DFT results

r2SCAN meta-GGA run on LiCoBr4 in I-4 finished: volume = 31.1 Å^3/atom
CHGNet 0.3.0 (machine-learned potential) run on BaMnWO6 in P312, -2% uniaxial strain along [11-20] finished: volume = 15.0 Å^3/atom
r2SCAN meta-GGA run on wurtzite CdSe in P63mc, -0.8% biaxial strain in the (11-20) plane finished: volume = 28.7 Å^3/atom; vs measured: unstrained CdSe (P63mc): volume 28.05 Å³/atom (diffraction)
r2SCAN+rVV10 run on Ti2CoAl3 in P4/mmm finished: volume = 14.3 Å^3/atom
DFT-LDA run on ZnGaAsS in R3m finished: volume = 20.5 Å^3/atom
HSE06 hybrid DFT run on HfTi2S3 in P-62c finished: volume = 15.4 Å^3/atom
DFT (PBEsol) run on RbBrF6 in R-3m finished: volume = 17.0 Å^3/atom
r2SCAN meta-GGA run on In2Ga3P3Te3 in Pmm2 finished: volume = 26.9 Å^3/atom
DFT (PBEsol) run on Ag2TiSe3 in Imm2 finished: volume = 24.9 Å^3/atom
r2SCAN meta-GGA run on SnSi5 in P3m1 finished: volume = 22.4 Å^3/atom
r2SCAN meta-GGA run on NaAlSi in P-6m2 finished: volume = 23.9 Å^3/atom; vs measured: NaAlSi (P4/nmm): volume 21.03 Å³/atom (diffraction)
r2SCAN+D3(BJ)+SOC run on InAlSb2 in R3m finished: volume = 31.7 Å^3/atom
r2SCAN meta-GGA run on HfMo2SiC4 in P3m1 finished: volume = 12.9 Å^3/atom
r2SCAN meta-GGA run on Y2Cu3Zn in Cm finished: volume = 18.1 Å^3/atom
r2SCAN+rVV10 run on YHfB4 in P6/mmm finished: volume = 10.9 Å^3/atom
optB88-vdW run on HfTi2PtAu2Al3 in Amm2 finished: volume = 17.2 Å^3/atom
SevenNet-0 (machine-learned potential) run on PbTe3 in P4/mmm finished: volume = 34.1 Å^3/atom
HSE06 hybrid DFT run on Rb2NaTa3O9 in P-3m1 finished: volume = 12.8 Å^3/atom
DFT (PBEsol) run on TiTaSi2 in Pmc21 finished: volume = 14.7 Å^3/atom
DFT (PBEsol) run on MgZnO2 in Cmmm finished: volume = 12.4 Å^3/atom
PET-OMat-S (machine-learned potential) run on Sc2AuAl in P4/mmm finished: volume = 19.7 Å^3/atom
DFT (PBEsol) run on ZnAg2TiS4 in I-4 finished: volume = 21.0 Å^3/atom
r2SCAN+D3(BJ) run on TaWV2S8 in Pmm2, +1.6% biaxial strain in the (010) plane finished: volume = 18.6 Å^3/atom
r2SCAN meta-GGA run on monoclinic AlNbO4 in C2/m, -1.5% uniaxial strain along [010] finished: volume = 11.7 Å^3/atom
TM run on Hf2ZrTaSi2 in Fmm2 finished: volume = 17.7 Å^3/atom
DFT (PBEsol) run on Cd3AlGa2Sb3Te3 in Cm finished: volume = 31.2 Å^3/atom
r2SCAN meta-GGA run on Ti4Ta4CrMo in P-1 finished: volume = 16.7 Å^3/atom
PET-OMat-S (machine-learned potential) run on Mg3ZnO4 in C2/m finished: volume = 9.8 Å^3/atom
rVV10 run on Hf2TiSe5S in Cm finished: volume = 24.4 Å^3/atom
HISS run on Gd5ScTeO12 in P1 finished: volume = 13.7 Å^3/atom
r2SCAN+SOC run on Rh3Ag2Sb in P-3m1, +1.2% biaxial strain in the (0001) plane finished: volume = 16.0 Å^3/atom
r2SCAN+SOC run on ZrNbV4 in F-43m finished: volume = 15.7 Å^3/atom